First-principles data

[HSE06+D3(BJ)] InAl3Se4 (space group P63mc), at p = 3 GPa: calculated min. direct gap = 2.635 eV
[DD-r²SCANH+SOC] BaSnF6 (space group Fm-3m), (001)-plane biaxial strain: +0.8%: calculated min. direct gap = 12.84 eV
[HSE06 hybrid DFT] In2Al3As4Sb (space group R3m), on the lattice of In2Al3P4Sb: calculated min. direct gap = 1.512 eV
[AM05] β-Al2TiO5 (space group Cmcm), +1.5% biaxial strain in the (100) plane: calculated min. direct gap = 3.220 eV
[HSE06 hybrid DFT] Al2ZrO5 (space group Cmcm): calculated min. direct gap = 6.661 eV
[DFT (PBEsol)] MgCd3SeTe3 (space group R3m): calculated min. direct gap = 0.774 eV
[HSE06 hybrid DFT] CdZnS2 (space group R3m): calculated min. direct gap = 2.446 eV
[DFT (PBEsol)] Al4P3Sb (space group R3m), -1.2% uniaxial strain along [0001] (remark: doubtful: the gap is so narrow that the bands may be crossed or inverted): calculated min. direct gap = 0.673 eV
[HSE06 hybrid DFT] CdHfO3 (space group R-3), (10-10)-plane biaxial strain: +2.4%: calculated min. direct gap = 4.479 eV, total energy per atom referenced to zero strain = 9.472 meV per atom, mean in-plane stress (negative in compression) = 4.557 GPa
[AM05] B1 AlN: calculated min. direct gap = 5.673 eV; vs experiment: AlN (F-43m): smallest direct gap = 5.93 eV (film, spectroscopic ellipsometry)
[DFT (PBEsol)] CaHgBr2 (space group R-3m), lattice parameters set to CaHgI2 values: calculated min. direct gap = 3.853 eV
[HSE06 hybrid DFT] TaNO (space group C2/m), -1.6% biaxial strain in the (001) plane: calculated min. direct gap = 3.693 eV; vs experiment: unstrained TaNO (C2/m): smallest direct gap = 2.59 eV (powder, optical)
[r²SCAN+rVV10] Ga3B2P5 (space group Imm2), on the lattice of Ga3B2As5: calculated min. direct gap = 1.298 eV
[HSE06 hybrid DFT] Ba2Mg2As2O (space group I4/mmm): calculated min. direct gap = 1.024 eV
[HISS] Sn2Ge7Si3 (space group P3m1): calculated min. direct gap = 0.246 eV
[mBEEF] WMo2Se2Te4 (space group P-6m2), -4.5% biaxial strain in the (0001) plane, other dimensions held: calculated min. direct gap = 0.967 eV
[GW (G0W0@r²SCAN)] MgZnS2 (space group R-3m): calculated min. direct gap = 4.077 eV
[DFT (PBEsol)] Al3As2Sb (space group Cmc21): calculated min. direct gap = 1.119 eV
[HSE12s] BeZn4SSe4 (space group R3m): calculated min. direct gap = 2.882 eV, hole effective mass (harmonic mean over directions) = 0.353 m0
[GW (G0W0@r²SCAN)] MgZnCd2Te4 (space group Cm), (010)-plane biaxial strain: -3%: calculated min. direct gap = 2.153 eV
[LC-ωPBE] In2Al3As2Sb3 (space group R3m): calculated min. direct gap = 4.697 eV
[r²SCAN+rVV10] MgMoSe4 (space group C2/c), (010)-plane biaxial strain: +3%: calculated min. direct gap = 0.390 eV
[DFT (PBEsol)] Cs3LaY2S6 (space group Cm), on the lattice of Cs3LaSc2S6: calculated min. direct gap = 2.366 eV
[BLYP] BeCd4Se3Te2 (space group Imm2), at p = 1 GPa: calculated min. direct gap = 0.583 eV